At the r²SCAN level, nitrogen-site sulfur (S_{N}) (site 4 of 5) in ordered Sc₀.₄In₀.₄Ga₀.₂N (Cm) (1/15 substitution) shows a lattice constant a of 10.68 Å, a lattice constant b of 3.213 Å, a lattice constant c of 7.985 Å, a mean distance from the doped site to its 6 nearest neighbours of 2.508 Å and a change in volume per atom of 5.726 %.

According to r²SCAN, germanium-site bismuth (Bi_{Ge}) in GeSi₄C (P3m1) (1/4 substitution) has a lattice constant a of 3.664 Å, a lattice constant c of 9.176 Å, a mean distance from the doped site to its nearest neighbour of 2.327 Å and a change in volume per atom of 3.352 %.

At the LDA level, BaMnGe (P4/nmm) shows a lattice constant a of 3.946 Å and a lattice constant c of 9.985 Å. Measurements on it find a = 4.521, c = 7.906 Å (diffraction).

According to PBE+D3(BJ), tantalum-site niobium (Nb_{Ta}) in TaWS₄ (P6̄m2) (1/4 substitution) has a lattice constant a of 3.227 Å, a lattice constant c of 12.02 Å, a mean distance from the doped site to its 6 nearest neighbours of 2.453 Å and a change in volume per atom of -0.121 %.